With HSE06@PBE, we obtain for a (11-20)-oriented alpha-beryllium oxide surface (film thickness 10.8 Å) a theoretical VBM–CBM gap of 7.65 eV. Measurements on bulk BeO (wurtzite, P63mc) find a band gap of 10.6 eV.